Calculated properties

[PBE] rhombohedral yttrium gallium oxide Y3GaO6 in R3: mean atomic volume = 13.4 A^3/atom
[PBEsol] monoclinic indium scandium aluminum oxide InScAl2O6 in Cm: mean atomic volume = 11.5 A^3/atom
[PET-OMat-S (machine-learned potential)] Cd4Se3Te in Cm: mean atomic volume = 31.5 A^3/atom
[PET-MAD-S 1.6 (machine-learned potential)] CaAgP in P-62m: mean atomic volume = 20.0 A^3/atom [experimental value: volume = 19.93 Å³/atom (diffraction)]
[PBEsol] wurtzite MgS in P63mc: mean atomic volume = 22.5 A^3/atom [experimental value: MgS (Fm-3m): volume = 17.61 Å³/atom (diffraction)]
[PBEsol] monoclinic hafnium molybdenum tungsten oxide Hf2MoWO10 in Cm: mean atomic volume = 13.5 A^3/atom
[PBE+D3(BJ)] HfZrCl8 in P2 (remark: doubtful): mean atomic volume = 27.4 A^3/atom
[PET-OMat-S (machine-learned potential)] AgBiAsI in R3m: mean atomic volume = 29.0 A^3/atom
[rev-vdW-DF2] Ga3Nb3N8 in Pm: mean atomic volume = 14.1 A^3/atom
[PBEsol] monoclinic tungsten molybdenum oxide WMoO6 in P21: mean atomic volume = 14.0 A^3/atom
[SevenNet-0 (machine-learned potential)] triclinic Na4Ta3SbO12 in P-1: mean atomic volume = 12.0 A^3/atom
[PBE] MnNbAs2 in P-3m1: mean atomic volume = 16.9 A^3/atom
[PET-MAD-S 1.6 (machine-learned potential)] cubic elemental manganese (Mn) in Fm-3m: mean atomic volume = 10.5 A^3/atom [experimental value: Mn (I-43m): volume = 12.21 Å³/atom (298 K, diffraction)]
[PBE] tetragonal strontium titanium trioxide (SrTiO3) in P4mm: mean atomic volume = 12.3 A^3/atom [experimental value: SrTiO3 (Pm-3m): volume = 11.91 Å³/atom (diffraction)]
[PET-OMAD-S (machine-learned potential)] monoclinic Ti3TaAl8 intermetallic in Cm: mean atomic volume = 15.6 A^3/atom
[MACE-MPA-0 (machine-learned potential)] B2 ScRu: mean atomic volume = 16.6 A^3/atom [experimental value: volume = 16.43 Å³/atom (diffraction)]
[PET-MAD-S 1.6 (machine-learned potential)] tetragonal Zn5SSe4 in I-4m2: mean atomic volume = 22.1 A^3/atom
[GFN1-xTB (tight binding)] triclinic Mo3Se2S4 in P1 (remark: doubtful: it relaxed to a cell whose proportions differ from the given one's by over 8%): mean atomic volume = 18.5 A^3/atom
[PBEsol] rhombohedral SiGe5N8 in R-3m: mean atomic volume = 9.8 A^3/atom
[revTPSS] Pb2SSe in Cm: mean atomic volume = 27.9 A^3/atom
[PBE] cubic GaB3As4 in P-43m: mean atomic volume = 16.2 A^3/atom
[PET-MAD-S 1.6+D3(BJ) (machine-learned potential)] monoclinic Zn3SSeTe in Cm: mean atomic volume = 23.0 A^3/atom
[PBE+D3(BJ)] orthorhombic In2NCl in Pmn21: mean atomic volume = 24.0 A^3/atom
[r2SCAN] cubic tantalum niobium carbide Ta3NbC4 in Pm-3m: mean atomic volume = 11.1 A^3/atom
[MACE-MPA-0 (machine-learned potential)] sinoite (disilicon dinitride oxide): mean atomic volume = 12.2 A^3/atom [experimental value: volume = 11.76 Å³/atom (diffraction)]
[PET-OMAD-S (machine-learned potential)] 2H-carborundum in P63mc: mean atomic volume = 10.4 A^3/atom [experimental value: volume = 10.34 Å³/atom (diffraction)]
[PBE] hexagonal germanium(IV) oxide (GeO2) in P63/mmc: mean atomic volume = 21.8 A^3/atom [experimental value: GeO2 (P42/mnm): volume = 9.23 Å³/atom (diffraction)]
[SevenNet-l3i5 (machine-learned potential)] trigonal zirconium titanium nitride Zr2TiN3 in P-3m1: mean atomic volume = 11.4 A^3/atom
[MACE-MPA-0 (machine-learned potential)] tetragonal lead tin selenide PbSn4Se5 in I4/mmm: mean atomic volume = 28.2 A^3/atom
[MACE-MPA-0 (machine-learned potential)] PtTe2 in P-3m1: mean atomic volume = 26.1 A^3/atom [experimental value: volume = 24.43 Å³/atom (diffraction)]
[PET-OMAD-S (machine-learned potential)] tetragonal GeAlAsSe in P4/mmm: mean atomic volume = 19.4 A^3/atom
[PBE] orthorhombic hafnium germanate (HfGeO4) in Cmmm: mean atomic volume = 11.3 A^3/atom [experimental value: HfGeO4 (I41/a): volume = 10.34 Å³/atom (diffraction)]